formula; space group; case; functional; remark; calculated Eg [eV]; experimental value
PbSn2; Fm-3m, No. 225; using the PtSn2 cell parameters; PBE+SOC; -; 0.0; -
Cu2AlInTe4; I-4, No. 82; -; PBE0; -; 1.9; -
T2-MgAl2C2; P-3m1, No. 164; uniaxial [11-20] strain of +2%, laterally clamped; PBEsol; -; 1.6; -
GaAl2N3; P3m1, No. 156; -; GW (G0W0 from PBE); -; 4.2; GaAl2N3 (alloy, P63mc): band gap 4.87 eV (film, optical transmittance and reflectance)
W2NbC3; P-6m2, No. 187; -; PBE; -; 0.0; -
GeSiC2; R3m, No. 160; (11-20)-plane biaxial strain: -3.6%, cell clamped out of plane; GFN1-xTB (tight binding); -; 0.6; -
SrMg2Sb2; P-3m1, No. 164; -; PBE0@PBE; -; 2.1; -
AlAs; -; at a pressure of 2 GPa; GW (G0W0 from PBE); -; 2.0; AlAs (F-43m) at ambient pressure: band gap 2.23 eV (4 K)
GaSb; -; -; LDA; doubtful: the gap is so narrow that the bands may be crossed or inverted; 0.1; band gap 0.7 eV (sphalerite)
Heusler ScNi2Al; -; -; r2SCAN; -; 0.0; -
marcasite-type RuAs2; Pnnm, No. 58; -; PBE; -; 0.4; band gap 0.69 eV (powder, temperature-dependent resistivity)
B3P2Sb; I-4m2, No. 119; -; HSE06@PBE; -; 1.1; -
B2NP; P3m1, No. 156; -; WC; -; 0.2; -
NbIr; Pmma, No. 51; using the WIr cell parameters; r2SCAN; -; 0.0; unstrained NbIr (phase not stated): band gap 0 eV (a metal, no gap)
antifluorite Mg2Si; -; biaxial ε∥ = -0.8%, (001) plane; GW (G0W0 from PBE); -; 0.5; unstrained Mg2Si (antifluorite, Fm-3m): band gap 0.77 eV (0 K, indirect)
cubic antiperovskite Ca3NBi; -; -; PBEsol; -; 0.3; -